DFT results

DFT (PBEsol) predicts that monoclinic IrPt2PdSi4 (iridium platinum palladium silicide) (space group Pm) (uniaxial strain ∥ [010]: -0.5%) has an a-axis lattice constant of 5.494 angstrom, a b lattice parameter of 3.533 angstrom, a lattice parameter c of 5.996 angstrom, a density of 11.43 g/cc, an average distance from each atom to its closest neighbor of 2.408 angstrom and a shortest Pd–X distance (X in the first shell) of 2.398 angstrom.

DFT (r2SCAN) predicts that ThCu2Sn2 (space group P4/nmm) (-1% biaxial strain in the (001) plane) has an a-axis lattice constant of 4.396 angstrom, a lattice parameter c of 10.66 angstrom, a density of 9.614 g/cc, an average distance from each atom to its closest neighbor of 2.711 angstrom, a shortest Th–X distance (X in the first shell) of 3.332 angstrom and a maximum distance from Th to its first-shell neighbors of 3.529 angstrom.

DFT (PBE) predicts that monoclinic Cd3ZnS2Se2 (space group Pm) (uniaxial strain ∥ [010]: +1.5%) has an a-axis lattice constant of 6.882 angstrom, a b lattice parameter of 4.246 angstrom, a lattice parameter c of 7.233 angstrom, a density of 4.908 g/cc, an average distance from each atom to its closest neighbor of 2.517 angstrom and a shortest Se–X distance (X in the first shell) of 2.495 angstrom.

DFT (PBE) predicts that Ga4PAsSb2 (space group Cm) (-2% biaxial strain in the (001) plane) has an a-axis lattice constant of 13.57 angstrom, a b lattice parameter of 4.106 angstrom, a lattice parameter c of 7.340 angstrom, a density of 5.171 g/cc, an average distance from each atom to its closest neighbor of 2.471 angstrom and a shortest P–X distance (X in the first shell) of 2.376 angstrom.

DFT (PBE) predicts that monoclinic Ga3Al3As3Bi2Sb (space group Cm) has an a-axis lattice constant of 7.395 angstrom, a b lattice parameter of 12.81 angstrom, a lattice parameter c of 7.436 angstrom, a density of 5.270 g/cc, an average distance from each atom to its closest neighbor of 2.560 angstrom and a lattice parameter β (conventional cell) of 109.4 °.

DFT (PBEsol) predicts that orthorhombic Zr2SiPb (space group Pmn21) has an a-axis lattice constant of 3.953 angstrom, a b lattice parameter of 7.403 angstrom, a lattice parameter c of 5.663 angstrom, a density of 8.371 g/cc, an average distance from each atom to its closest neighbor of 2.744 angstrom and a shortest Si–X distance (X in the first shell) of 2.702 angstrom.

r²SCAN+rVV10 predicts that rhombohedral Zn3GeO4 (space group R3m) has an a-axis lattice constant of 3.291 angstrom, a lattice parameter c of 30.87 angstrom, a density of 5.726 g/cc, an average distance from each atom to its closest neighbor of 1.966 angstrom, a shortest Ge–X distance (X in the first shell) of 1.932 angstrom and a maximum distance from Ge to its first-shell neighbors of 2.004 angstrom.

DFT (PBE) predicts that trigonal Hf3CN2 (space group P-3m1) (ε_biax = +0.8% in the (0001) plane) has an a-axis lattice constant of 3.274 angstrom, a lattice parameter c of 7.896 angstrom, a density of 13.04 g/cc, an average distance from each atom to its closest neighbor of 2.284 angstrom, a shortest N–X distance (X in the first shell) of 2.277 angstrom and a maximum distance from N to its first-shell neighbors of 2.343 angstrom.

DFT (PBEsol) gives a 2D sheet of tungsten disulfide an a-axis lattice constant of 3.146 angstrom, an average distance from each atom to its closest neighbor of 2.400 angstrom and a z_max − z_min of the atomic positions of 3.137 angstrom.

DFT (PBE) predicts that monoclinic MgZn5S6 (magnesium zinc sulfide) (space group Cm) (2 GPa) has an a-axis lattice constant of 14.23 angstrom, a b lattice parameter of 3.839 angstrom, a lattice parameter c of 9.158 angstrom, a density of 3.745 g/cc, an average distance from each atom to its closest neighbor of 2.341 angstrom and a shortest Mg–X distance (X in the first shell) of 2.399 angstrom.

DFT (PBEsol) predicts that rhombohedral Zr4WC5 (zirconium tungsten carbide) (space group R-3m) has an a-axis lattice constant of 3.250 angstrom, a lattice parameter c of 39.84 angstrom, a density of 8.323 g/cc, an average distance from each atom to its closest neighbor of 2.283 angstrom, a shortest W–X distance (X in the first shell) of 2.212 angstrom and a maximum distance from W to its first-shell neighbors of 2.212 angstrom.

DFT (PBEsol) predicts that monoclinic CoPtPd2Si4 (cobalt platinum palladium silicide) (space group Pm) (uniaxial strain ∥ [010]: +1%) has an a-axis lattice constant of 5.379 angstrom, a b lattice parameter of 3.467 angstrom, a lattice parameter c of 5.936 angstrom, a density of 8.687 g/cc, an average distance from each atom to its closest neighbor of 2.354 angstrom and a shortest Si–X distance (X in the first shell) of 2.309 angstrom.

DFT (PBE) predicts that trigonal HfMoN2 (hafnium molybdenum nitride) (space group P-3m1) (ε_biax = +1% in the (11-20) plane) has an a-axis lattice constant of 2.979 angstrom, a lattice parameter c of 5.853 angstrom, a density of 11.26 g/cc, an average distance from each atom to its closest neighbor of 2.240 angstrom, a shortest Hf–X distance (X in the first shell) of 2.274 angstrom and a maximum distance from Hf to its first-shell neighbors of 2.278 angstrom.

DFT (PBE) predicts that RuIr (space group P-6m2) (-2.4% biaxial strain in the (0001) plane) has an a-axis lattice constant of 2.670 angstrom, a lattice parameter c of 4.431 angstrom, a density of 17.80 g/cc, an average distance from each atom to its closest neighbor of 2.670 angstrom, a shortest Ru–X distance (X in the first shell) of 2.670 angstrom and a maximum distance from Ru to its first-shell neighbors of 2.699 angstrom.

DFT (PBE) predicts that rhombohedral silver bismuth selenide (ε_biax = -0.8% in the (10-10) plane) has an a-axis lattice constant of 4.213 angstrom, a lattice parameter c of 19.68 angstrom, a density of 7.883 g/cc, an average distance from each atom to its closest neighbor of 2.893 angstrom, a shortest Se–X distance (X in the first shell) of 2.865 angstrom and a maximum distance from Se to its first-shell neighbors of 2.983 angstrom. As measured, unstrained AgBiSe2 (R-3m) has a = 4.165, c = 19.793 Å (diffraction). As measured, unstrained AgBiSe2 (room-temperature phase, hexagonal, P-3m1) has a density of 7.94 g/cm³ (298 K, X-ray).

DFT (PBE) predicts that orthorhombic strontium magnesium fluoride (space group Cmc21) has an a-axis lattice constant of 3.973 angstrom, a b lattice parameter of 14.74 angstrom, a lattice parameter c of 5.697 angstrom, a density of 3.741 g/cc, an average distance from each atom to its closest neighbor of 2.072 angstrom and a shortest Sr–X distance (X in the first shell) of 2.484 angstrom. Measurements on SrMgF4 (Cmcm) find a density of 3.9 g/cm³ (X-ray density, X-ray powder diffraction).

DFT (LDA) gives orthorhombic PdNiSi2 (palladium nickel silicide) (space group Pmn21) an a-axis lattice constant of 3.390 angstrom, a b lattice parameter of 5.328 angstrom, a lattice parameter c of 5.773 angstrom, a density of 7.047 g/cc, an average distance from each atom to its closest neighbor of 2.319 angstrom and a shortest Pd–X distance (X in the first shell) of 2.317 angstrom.

DFT (PBEsol) gives rhombohedral ordered Mg0.4Zn0.6O (space group R3m) (ε_biax = -3% in the (10-10) plane) an a-axis lattice constant of 3.288 angstrom, a lattice parameter c of 38.14 angstrom, a density of 4.685 g/cc, an average distance from each atom to its closest neighbor of 1.952 angstrom, a shortest O–X distance (X in the first shell) of 1.948 angstrom and a maximum distance from O to its first-shell neighbors of 1.970 angstrom.

DFT (PBEsol) predicts that orthorhombic BST50 (space group Amm2) has an a-axis lattice constant of 7.846 angstrom, a b lattice parameter of 5.588 angstrom, a lattice parameter c of 5.601 angstrom, a density of 5.635 g/cc, an average distance from each atom to its closest neighbor of 2.063 angstrom and a shortest Ti–X distance (X in the first shell) of 1.881 angstrom.

DFT (PBEsol) predicts that ferroelectric orthorhombic hafnium oxide (ε_biax = -1.5% in the (001) plane) has an a-axis lattice constant of 5.152 angstrom, a b lattice parameter of 4.950 angstrom, a lattice parameter c of 5.099 angstrom, a density of 10.75 g/cc, an average distance from each atom to its closest neighbor of 2.055 angstrom and a shortest O–X distance (X in the first shell) of 2.025 angstrom. In experiments on unstrained HfO2 (phase not stated), the density is 10.2 g/cm³.

DFT (PBE) predicts that tetragonal Ni-Al-Sn compound Ni15Al4Sn (space group P4/mmm) has an a-axis lattice constant of 3.603 angstrom and a lattice parameter c of 17.86 angstrom.

DFT (PBEsol) predicts that monoclinic Mn5Fe5B4Si2 (space group Cm) (ε_biax = -3% in the (001) plane) has an a-axis lattice constant of 7.529 angstrom, a b lattice parameter of 9.818 angstrom, a lattice parameter c of 5.474 angstrom, a density of 7.400 g/cc, an average distance from each atom to its closest neighbor of 2.071 angstrom and a shortest Fe–X distance (X in the first shell) of 2.068 angstrom.

DFT (PBEsol) gives δ-TiCu an a-axis lattice constant of 2.688 angstrom, a lattice parameter c of 3.787 angstrom, a density of 6.763 g/cc, an average distance from each atom to its closest neighbor of 2.683 angstrom, a shortest Ti–X distance (X in the first shell) of 2.683 angstrom and a maximum distance from Ti to its first-shell neighbors of 2.688 angstrom. Measurements on TiCu (P4/mmm) find a = 3.14, c = 2.856 Å (diffraction). Measurements on TiCu (amorphous) find a density of 6.25 g/cm³.

DFT (LDA) predicts that Sn2GeSi (space group Pmm2) (+2% biaxial strain in the (001) plane) has an a-axis lattice constant of 4.277 angstrom, a b lattice parameter of 4.338 angstrom, a lattice parameter c of 5.922 angstrom, a density of 5.110 g/cc, an average distance from each atom to its closest neighbor of 2.550 angstrom and a shortest Si–X distance (X in the first shell) of 2.484 angstrom.

DFT (PBEsol) predicts that tetragonal ordered Ge0.5Si2.5N4 (space group I-4) has an a-axis lattice constant of 6.496 angstrom, a lattice parameter c of 6.543 angstrom, a density of 3.910 g/cc and an average distance from each atom to its closest neighbor of 1.749 angstrom.

DFT (PBE) predicts that Sc2Cr3Co9As7 (space group P-6) has an a-axis lattice constant of 9.457 angstrom and a lattice parameter c of 3.666 angstrom.

PBE+D3(BJ) predicts that CuBiTe2 (space group P-4m2) has an a-axis lattice constant of 4.754 angstrom, a density of 7.491 g/cc and an average distance from each atom to its closest neighbor of 2.935 angstrom.

DFT (PBE) gives a 2D sheet of TaPbPCl an a-axis lattice constant of 3.353 angstrom, an average distance from each atom to its closest neighbor of 2.561 angstrom and a z_max − z_min of the atomic positions of 5.963 angstrom.

PBE+D3(BJ) gives TaMo3S8 (space group P-6m2) (+4.5% biaxial strain in the (0001) plane) an a-axis lattice constant of 3.332 angstrom, a lattice parameter c of 23.74 angstrom, a density of 5.277 g/cc, an average distance from each atom to its closest neighbor of 2.451 angstrom, a shortest Mo–X distance (X in the first shell) of 2.443 angstrom and a maximum distance from Mo to its first-shell neighbors of 2.445 angstrom.

DFT (PBEsol) gives orthorhombic Li-Hf-Zr compound LiHfZr2 (space group Pmm2) (uniaxial strain ∥ [001]: +0.75%) an a-axis lattice constant of 3.004 angstrom, a b lattice parameter of 5.043 angstrom, a lattice parameter c of 5.540 angstrom, a density of 7.278 g/cc, an average distance from each atom to its closest neighbor of 3.004 angstrom and a shortest Li–X distance (X in the first shell) of 3.004 angstrom.

DFT (PBEsol) gives rhombohedral CuBiO3 (copper bismuth oxide) (space group R-3c) (6 GPa) an a-axis lattice constant of 5.490 angstrom, a lattice parameter c of 14.26 angstrom, a density of 8.579 g/cc, an average distance from each atom to its closest neighbor of 1.932 angstrom and an average distance from the Bi site to its 6 nearest neighbors of 2.164 angstrom.

DFT (PBEsol) gives tetragonal Pb2HfZrO6 (lead hafnium zirconium oxide) (space group P4/mmm) an a-axis lattice constant of 4.125 angstrom, a lattice parameter c of 8.252 angstrom, a density of 9.228 g/cc and an average distance from each atom to its closest neighbor of 2.228 angstrom.